According to DFT (r2SCAN), a N dopant on a C site in trigonal C2 K2 Pt1 (P3̄m1) (1 out of 12) has a calculated widest gap near the Fermi level of 0.860 eV and a calculated gap between filled and empty levels of 0.000 eV.
According to HSE06@PBE, a neutral Se-site vacancy (site 3 of 4) in trigonal Mo1 S1 Se1 (P3m1) (calculated in a cell of 36 atoms) has a calculated widest gap near the Fermi level of 0.840 eV and a calculated gap between filled and empty levels of 0.840 eV. When Mo1 S1 Se1 (P3m1) is measured, the optical gap is 1.78 eV (film, 1 layer, 0 K, photoluminescence of the neutral exciton).
According to HSE06@PBE, a neutral H vacancy in AlH3 (Fd-3m) (64-atom cell) has a calculated widest gap near the Fermi level of 1.315 eV, a calculated gap between filled and empty levels of 1.248 eV and a largest spin moment on one atom of 0.078 μB. Experimentally, undoped AlH3 (R-3c) has an optical gap of 3.72 eV (powder, UV-vis diffuse reflectance absorption edge).
According to PBE+D3(BJ), Ge substituting for Si in SiCO4 (C2221) (1 in 4) has a calculated widest gap near the Fermi level of 5.080 eV and a calculated gap between filled and empty levels of 5.080 eV.